First-principles data

With GW (G0W0 from PBE), we obtain for rutile O₂Ti (+3% biaxial strain in the (001) plane) a calculated smallest direct gap of 3.307 eV. Measurements on unstrained O2Ti (rutile, P42/mnm) find a smallest direct gap of 3.2 eV.
With GW (G0W0 from PBE), we obtain for wurtzite AlN (P63mc) a calculated smallest direct gap of 5.461 eV. In experiments on it, the band gap is 6.0 eV (direct).
With DFT-HSE06, we obtain for a two-dimensional crystal of Ga₂SSe a calculated smallest direct gap of 3.049 eV.
With DFT-HSE06, we obtain for a sheet of WMoS2Se2 a calculated smallest direct gap of 2.294 eV.
With DFT-PBEsol, we obtain for AgI₂Tl (P4/mmm) a calculated smallest direct gap of 1.193 eV.
With GW (G0W0 from PBE), we obtain for CsCl-type CsI (Pm-3m) a calculated smallest direct gap of 5.898 eV. When it is measured, the band gap is 6.2 eV.
Calculations on In2Ga2P3Sb (Amm2) (-0.8% uniaxial strain along [100]) with DFT-r2SCAN (remark: doubtful: the gap is so narrow that the bands may be crossed or inverted) yield a calculated smallest direct gap of 0.124 eV.
Calculations on HfO₃Sr (P6₃/mmc) with RPBE yield a calculated smallest direct gap of 3.795 eV. Experiment gives HfO3Sr (Pnma) a band gap of 6.1 eV (film, spectroscopic ellipsometry).
Calculations on Cu₃SeTaTe₃ (R3m) (+2.4% biaxial strain in the (10-10) plane) with r²SCAN0 yield a calculated smallest direct gap of 3.205 eV.
Calculations on BrIPb (R3m) (-1.2% biaxial strain in the (0001) plane) with HSE06@PBE yield a calculated smallest direct gap of 3.096 eV.
Calculations on Br₄Zr (P2/c) with DFT (LDA) yield a calculated smallest direct gap of 2.685 eV.
Calculations on Cu2Al2SSe3 (C2) with DFT-PBE yield a calculated smallest direct gap of 1.018 eV.